Simulation summary

rVV10 gives C6Cl4F8N2O6 in P-1 a Voigt–Reuss–Hill shear modulus of 3.42 GPa, a Hill Young's modulus E_H of 9.38 GPa and a Poisson's ratio (Voigt–Reuss–Hill average) of 0.370.

HSE06 predicts that Ti2GaAl3 in R-3m (constrained to the Hf2GaAl3 lattice) has a Voigt–Reuss–Hill shear modulus of 76.76 GPa, a Hill Young's modulus E_H of 176.0 GPa, a single-crystal elastic constant C11 of 186.3 GPa, a single-crystal elastic constant C12 of 30.38 GPa, a single-crystal elastic constant C13 of 33.15 GPa and a single-crystal elastic constant C33 of 181.2 GPa.

HSE06 gives Au5NiBi in P4/mmm (remark: doubtful) a Voigt–Reuss–Hill shear modulus of 28.78 GPa, a Hill Young's modulus E_H of 79.45 GPa and a Poisson's ratio (Voigt–Reuss–Hill average) of 0.380.

r2SCAN gives Cd5HgS5Te in P3m1 a Voigt–Reuss–Hill shear modulus of 15.27 GPa, a Hill Young's modulus E_H of 41.99 GPa, a single-crystal elastic constant C11 of 77.83 GPa, a single-crystal elastic constant C12 of 48.44 GPa, a single-crystal elastic constant C13 of 40.59 GPa and a single-crystal elastic constant C33 of 87.12 GPa.

PET-OMat-S (machine-learned potential) predicts that Nb3Zr3VBi2 in P-62m has a Voigt–Reuss–Hill shear modulus of 41.39 GPa, a Hill Young's modulus E_H of 109.9 GPa, a single-crystal elastic constant C11 of 166.3 GPa, a single-crystal elastic constant C12 of 95.45 GPa, a single-crystal elastic constant C13 of 80.20 GPa and a single-crystal elastic constant C33 of 128.4 GPa.

r2SCAN predicts that WNi7 in P-6m2 has a Voigt–Reuss–Hill shear modulus of 93.64 GPa, a Hill Young's modulus E_H of 249.6 GPa, a single-crystal elastic constant C11 of 396.4 GPa, a single-crystal elastic constant C12 of 193.0 GPa, a single-crystal elastic constant C13 of 156.1 GPa and a single-crystal elastic constant C33 of 435.8 GPa.

PET-OMAD-S (machine-learned potential) predicts that Ta6HgAu in P4/mmm has a Voigt–Reuss–Hill shear modulus of 60.42 GPa, a Hill Young's modulus E_H of 163.6 GPa, a single-crystal elastic constant C11 of 232.6 GPa, a single-crystal elastic constant C12 of 187.9 GPa, a single-crystal elastic constant C13 of 149.9 GPa and a single-crystal elastic constant C33 of 241.6 GPa.

MACE-MPA-0 (machine-learned potential) predicts that Ni7Sn3 in C2/m has a Voigt–Reuss–Hill shear modulus of 53.20 GPa, a Hill Young's modulus E_H of 142.9 GPa, a Poisson's ratio (Voigt–Reuss–Hill average) of 0.343, a speed of sound (longitudinal, polycrystalline) of 4.859 km s⁻¹, a v_t (polycrystal) of 2.376 km s⁻¹ and an elastic Debye temperature θ_D of 333.6 K.

SOGGA11 predicts that Al2NP in Pmn21 has a Voigt–Reuss–Hill shear modulus of 45.58 GPa, a Hill Young's modulus E_H of 121.7 GPa, a Poisson's ratio (Voigt–Reuss–Hill average) of 0.335, a Vickers hardness (empirical model) of 6.882 GPa, a speed of sound (longitudinal, polycrystalline) of 8.051 km s⁻¹ and a v_t (polycrystal) of 4.011 km s⁻¹.

MACE-MPA-0+D3(BJ) (machine-learned potential) gives Sc2O3 in P63/mmc (constrained to the Ga2O3 lattice) a Voigt–Reuss–Hill shear modulus of 63.97 GPa, a Hill Young's modulus E_H of 179.4 GPa, a single-crystal elastic constant C11 of 439.0 GPa, a single-crystal elastic constant C12 of 365.9 GPa, a single-crystal elastic constant C13 of 194.3 GPa and a single-crystal elastic constant C33 of 413.0 GPa. In experiments on unstrained Sc2O3 (Ia-3), the shear modulus is 90.52 GPa (sonic resonance). In experiments on unstrained Sc2O3 (cubic, Ia-3), the Young's modulus is 220 GPa (293 K).

SevenNet-l3i5 (machine-learned potential) predicts that Sc4Co2NiZn in R-3m has a Voigt–Reuss–Hill shear modulus of 29.35 GPa, a Hill Young's modulus E_H of 80.32 GPa, a single-crystal elastic constant C11 of 142.5 GPa, a single-crystal elastic constant C12 of 89.18 GPa, a single-crystal elastic constant C13 of 82.69 GPa and a single-crystal elastic constant C33 of 124.0 GPa.

PET-OMat-S (machine-learned potential) predicts that V2CrMn3 in R-3m has a Voigt–Reuss–Hill shear modulus of 61.23 GPa, a Hill Young's modulus E_H of 167.6 GPa, a single-crystal elastic constant C11 of 298.4 GPa, a single-crystal elastic constant C12 of 173.1 GPa, a single-crystal elastic constant C13 of 163.5 GPa and a single-crystal elastic constant C33 of 316.2 GPa.

MACE-MPA-0 (machine-learned potential) gives Be2Zn3S3Te2 in R3m a Voigt–Reuss–Hill shear modulus of 22.30 GPa, a Hill Young's modulus E_H of 58.94 GPa, a single-crystal elastic constant C11 of 76.01 GPa, a single-crystal elastic constant C12 of 41.11 GPa, a single-crystal elastic constant C13 of 35.21 GPa and a single-crystal elastic constant C33 of 128.8 GPa.

PET-MAD-S 1.6 (machine-learned potential) predicts that Hf2GaAl3 in R-3m has a Voigt–Reuss–Hill shear modulus of 91.51 GPa, a Hill Young's modulus E_H of 218.5 GPa, a single-crystal elastic constant C11 of 246.0 GPa, a single-crystal elastic constant C12 of 61.75 GPa, a single-crystal elastic constant C13 of 56.49 GPa and a single-crystal elastic constant C33 of 230.3 GPa.

PET-OMat-S (machine-learned potential) predicts that MnAu5 in Amm2 has a Voigt–Reuss–Hill shear modulus of 23.72 GPa, a Hill Young's modulus E_H of 66.96 GPa, a highest zone-center phonon frequency of the computed cell of 157.6 cm⁻¹, a Poisson's ratio (Voigt–Reuss–Hill average) of 0.412, a speed of sound (longitudinal, polycrystalline) of 3.098 km s⁻¹ and a v_t (polycrystal) of 1.201 km s⁻¹.

PET-OMat-S (machine-learned potential) gives Au2Pd2SnBi in Cmcm a Voigt–Reuss–Hill shear modulus of 19.48 GPa, a Hill Young's modulus E_H of 54.51 GPa, a Poisson's ratio (Voigt–Reuss–Hill average) of 0.399, a speed of sound (longitudinal, polycrystalline) of 3.045 km s⁻¹, a v_t (polycrystal) of 1.246 km s⁻¹ and an elastic Debye temperature θ_D of 153.1 K.

MACE-MPA-0 (machine-learned potential) predicts that Cr2SnC in R3m has a Voigt–Reuss–Hill shear modulus of 22.46 GPa, a Hill Young's modulus E_H of 62.98 GPa, a single-crystal elastic constant C11 of 165.8 GPa, a single-crystal elastic constant C12 of 101.9 GPa, a single-crystal elastic constant C13 of 62.29 GPa and a single-crystal elastic constant C33 of 179.7 GPa.

PET-MAD-S 1.6 (machine-learned potential) gives Fr3RbNa2BiAs in P3m1 a Voigt–Reuss–Hill shear modulus of 7.49 GPa, a Hill Young's modulus E_H of 18.20 GPa, a single-crystal elastic constant C11 of 24.33 GPa, a single-crystal elastic constant C12 of 8.11 GPa, a single-crystal elastic constant C13 of 5.37 GPa and a single-crystal elastic constant C33 of 13.96 GPa.

Stillinger-Weber (force field) gives Cd5S2SeTe2 in Cm a Voigt–Reuss–Hill shear modulus of 27.49 GPa, a Hill Young's modulus E_H of 69.80 GPa, a Poisson's ratio (Voigt–Reuss–Hill average) of 0.270, a speed of sound (longitudinal, polycrystalline) of 3.967 km s⁻¹, a v_t (polycrystal) of 2.228 km s⁻¹ and an elastic Debye temperature θ_D of 240.8 K.

PET-MAD-S 1.6 (machine-learned potential) gives CsRbMg2Bi2 in P4mm a Voigt–Reuss–Hill shear modulus of 12.43 GPa, a Hill Young's modulus E_H of 30.48 GPa, a single-crystal elastic constant C11 of 43.99 GPa, a single-crystal elastic constant C12 of 5.66 GPa, a single-crystal elastic constant C13 of 10.81 GPa and a single-crystal elastic constant C33 of 26.74 GPa.

PET-MAD-S 1.6 (machine-learned potential) predicts that Ag6ZnGa in P4/mmm has a Voigt–Reuss–Hill shear modulus of 23.50 GPa, a Hill Young's modulus E_H of 64.21 GPa, a single-crystal elastic constant C11 of 97.01 GPa, a single-crystal elastic constant C12 of 70.83 GPa, a single-crystal elastic constant C13 of 72.05 GPa and a single-crystal elastic constant C33 of 94.48 GPa.

Stillinger-Weber (force field) predicts that Cd3Hg2Se3TeS in Cm has a Voigt–Reuss–Hill shear modulus of 24.40 GPa, a Hill Young's modulus E_H of 63.37 GPa, a Poisson's ratio (Voigt–Reuss–Hill average) of 0.299, a speed of sound (longitudinal, polycrystalline) of 3.577 km s⁻¹, a v_t (polycrystal) of 1.916 km s⁻¹ and an elastic Debye temperature θ_D of 208.9 K.

PET-OMat-S (machine-learned potential) gives KRbCd2Co2Cl12 in C2 a Voigt–Reuss–Hill shear modulus of 7.32 GPa, a Hill Young's modulus E_H of 19.28 GPa, a Poisson's ratio (Voigt–Reuss–Hill average) of 0.317, a speed of sound (longitudinal, polycrystalline) of 3.096 km s⁻¹, a v_t (polycrystal) of 1.601 km s⁻¹ and an elastic Debye temperature θ_D of 174.0 K.

SevenNet-0 (machine-learned potential) gives Ba3HfZr2Sb6 in C2/m a Voigt–Reuss–Hill shear modulus of 15.56 GPa, a Hill Young's modulus E_H of 42.26 GPa, a Poisson's ratio (Voigt–Reuss–Hill average) of 0.358, a speed of sound (longitudinal, polycrystalline) of 3.355 km s⁻¹, a v_t (polycrystal) of 1.576 km s⁻¹ and an elastic Debye temperature θ_D of 164.3 K.